Calculated properties

At the GGA-PBEsol level, T′-phase lanthanum cuprate shows an atomic volume of 14.0 A^3/atom. Experimentally, La2CuO4 (Cmce) has a volume of 13.58 Å³/atom (diffraction).

According to HSE, Fe9Al2Ga intermetallic (#164) has a calculated E_gap of 0.00 eV.

According to BEEF-vdW, Cd2ZnC10N4O8H14Cl4 (#2) has a heat of formation of -0.64 eV per atom.

According to r2SCAN+rVV10, Ge2Sb2Se5 (#164) (P-3m1 configuration, 14% heteroatomic pairs) has an average DOS within approximately ±0.4 eV of the Fermi level of 0.181 states/eV per atom and a ΔE relative to the P-3m1 ordered structure (29% unlike pairs) of 17.96 meV/atom.

According to HSE, Sc5Ga4 intermetallic (#12) (remark: without LO-TO splitting) has an ω_max(Γ) of 273 cm^-1.

According to HSE, Ba2WCuO6 (barium tungsten copper oxide) (#139) (-1% (001) biaxial strain) has a magnetization M of 0.10 μB per atom.

According to r²SCAN, Ga2AlSb2As (#20) has an atomic volume of 26.8 A^3/atom.

According to TM, Sr2ZrTiO6 (P4/mmm) (on the lattice of Ba2ZrTiO6) has an absorption edge at α = 10 μm⁻¹ of 3.091 eV, a R at 589 nm of 18.49 %, a n at 589 nm of 2.509, a 589 nm extinction coefficient of 0.002, a n at 193 nm of 2.128 and a 193 nm extinction coefficient of 1.355.

At the HSE06+D3(BJ) level, CuCoCl3 (Cmc21) shows a calculated E_gap of 2.27 eV.

According to MVS, silicon monotelluride (SiTe) (#74) (in the SiSe lattice) has an average DOS within approximately ±0.2 eV of the Fermi level of 0.118 states/eV per atom.

According to HSE06@PBE, an isolated sheet of lead iodide (PbI2) (in-plane εxx = εyy = +1%) has an electron affinity (EA) of 3.77 eV.

According to r2SCAN+rVV10, CrRhPd6 intermetallic (#123) (remark: doubtful) has an average DOS within approximately ±0.4 eV of the Fermi level of 1.338 states/eV per atom and a largest local spin magnetic moment μ_spin of 3.438 μB.

At the r²SCAN level, YMn2Sn2 intermetallic (#139) (remark: not the ground state) shows an average DOS within approximately ±0.2 eV of the Fermi level of 0.375 states/eV per atom, a spin polarization near EF of -43.61 % and a largest local spin magnetic moment μ_spin of 3.958 μB.

According to r²SCAN, BaAl2PbO6 (barium aluminum lead oxide) (#14) (under 2.5 GPa pressure) has a lattice parameter along the a axis of 5.462 angstrom, a b-axis length of 5.120 angstrom, a length of lattice vector c of 10.74 angstrom, a crystal density of 5.970 g/cm^3, a ⟨dNN⟩ of 1.864 angstrom and a ⟨d⟩ from the Pb site to its 6 NNs of 2.211 angstrom.

At the GGA-PBEsol level, Co2Al3Ni3 intermetallic (#6) shows an atomic volume of 11.4 A^3/atom.

At the GGA-PBEsol level, molybdenum mononitride (MoN) (#194) (-0.5% (11-20) biaxial strain) shows an atomic volume of 9.7 A^3/atom. Experiment gives unstrained MoN (P63mc) a volume of 10.01 Å³/atom (diffraction).

At the HSE level, NbRh (Pmma) shows a calculated E_gap of 0.00 eV. Experiment gives NbRh (phase not stated) a band gap of 0 eV (a metal, no gap).

According to optB86b-vdW, Pd3Al (Fm-3m) has an atomic volume of 14.7 A^3/atom.

According to GGA-PBEsol, ScPtNS (#123) has an atomic volume of 14.0 A^3/atom.

According to HSE, ordered ZnSe0.25Te0.5S0.25 (#8) (-0.8% [001] uniaxial strain) has a lattice parameter along the a axis of 15.34 angstrom, a b-axis length of 4.156 angstrom, a length of lattice vector c of 7.087 angstrom, a crystal density of 5.206 g/cm^3, a ⟨dNN⟩ of 2.468 angstrom and a distance from zinc to the closest atom in its first coordination shell of 2.357 angstrom.

At the HSE level, Pb2ZnSn3S6 (lead zinc tin sulfide) (#12) shows a calculated E_gap of 0.73 eV.

According to r²SCAN, FePt (Pmma) has an atomic volume of 13.9 A^3/atom. Experimentally, FePt (P4/mmm) has a volume of 13.80 Å³/atom (diffraction).

According to GGA-PBEsol, PtRuF6 (P312) has a calculated E_gap of 0.00 eV.

At the PET-MAD-S 1.6 (machine-learned potential) level, Hg2Mg3Te5 (R3m) shows a bulk modulus of 37 GPa.